| crystal | symmetry | case | theory | remark | result | experimental value |
|---|---|---|---|---|---|---|
| Ag1 Cl2 | Pnnm | - | r²SCAN | - | frequency of the softest optical mode at the Brillouin-zone center 39 cm⁻¹; highest zone-centre vibrational wavenumber excluding the longitudinal-optical (LO) shift 256 cm⁻¹ | - |
| Cu1 F4 K1 | Cmcm | - | r²SCAN | - | mass density 3.44 g/cm³; E_compound − E_competing phases -17 meV atom⁻¹; cohesive energy 3.58 eV atom⁻¹ | - |
| BaTe2Cl | Cmcm | - | optB86b-vdW | - | formation enthalpy -1.50 eV atom⁻¹ | - |
| α-HgI2 | P4_2/nmc | - | r²SCAN+D4 | - | net spin moment 0.00 Bohr magnetons per atom | - |
| Ag1 S2 Sb1 | Cc | - | HSE06 | - | calculated bandgap energy 0.95 eV | band gap = 1.72 eV (miargyrite, monoclinic, powder, diffuse reflectance spectroscopy) |
| Br3 S1 | Pm-3m | - | r²SCAN+D4 | - | mass density 3.49 g/cm³; density of states at the Fermi level 0.548 per eV per atom | - |
| NaPrO2 | I41/amd | - | HSE06 | 4f levels left out | calculated E_g (direct) 4.86 eV | - |
| monoclinic Nb6C5 | - | - | r²SCAN | - | net spin moment 0.00 Bohr magnetons per atom | - |
| OsSb2 | Pnnm | - | GGA-PBE | - | calculated E_g (direct) 0.76 eV | - |
| Co1 La1 O3 | Cm | - | r²SCAN+U | - | net spin moment 0.00 Bohr magnetons per atom | Co1 La1 O3 (phase not stated): saturation moment per atom = 0.14 μB (epitaxial film under tensile strain) |
| Br6 Cs2 K1 Tl1 | Fm-3m | - | r²SCAN+rVV10 | - | volume 38.5 Å^3/atom | - |
| RbCo2F6 | P42/mmc | - | r²SCAN+U | - | mass density 4.15 g/cm³; E_compound − E_competing phases 60 meV atom⁻¹ | - |
| KCoS2 | C2/c | - | r²SCAN | - | largest local moment 2.21 Bohr magnetons; magnetization 0.06 T; abs(P(E_F)) 4 %; min(E_non-FM) − E_FM -85.3 meV per magnetic atom | - |
| Mn1 Na1 O2 | Cmmm | - | r²SCAN | - | volume 10.5 Å^3/atom | Mn1 Na1 O2 (C2/m): volume = 10.70 Å³/atom (diffraction) |
| (C4H4N2)(C2I2) | C2/m | - | r²SCAN+D4 | - | volume 15.9 Å^3/atom | - |
| Pd1 Si1 Sr1 | P2_13 | - | GGA-PBE | - | calculated bandgap energy 0.00 eV | - |
| NH4F | P-43m | - | r²SCAN+rVV10 | - | formation enthalpy -0.96 eV atom⁻¹ | NH4F (solid, P63mc): formation enthalpy = -464 kJ/mol (298 K) |
| F2 Mn9 O8 | P2 | - | r²SCAN+U | - | net spin moment 0.00 Bohr magnetons per atom | - |
| Ac2CdO4 | Fd-3m | no spin | r²SCAN | - | formation enthalpy -2.65 eV atom⁻¹ | - |
| Al1 Na1 Te2 | I-42d | - | HSEsol | - | calculated E_g (direct) 3.11 eV; mass density 3.84 g/cm³; E_compound − E_competing phases 10 meV atom⁻¹ | - |
| TlBaLaWO6 | F-43m | - | r²SCAN | - | mass density 7.89 g/cm³; E_compound − E_competing phases 70 meV atom⁻¹; cohesive energy 6.00 eV atom⁻¹ | - |
| Au1 Cs1 Se3 | C2/c | - | HSE06 | - | calculated E_g (direct) 2.04 eV | - |
| Au1 Na2 Tl1 | Pnma | ISPIN = 1 | r²SCAN | - | formation enthalpy -0.26 eV atom⁻¹ | - |
| In6 O12 Te1 | R-3 | - | r²SCAN | - | shear modulus of elasticity 66 GPa; E-modulus 175 GPa | - |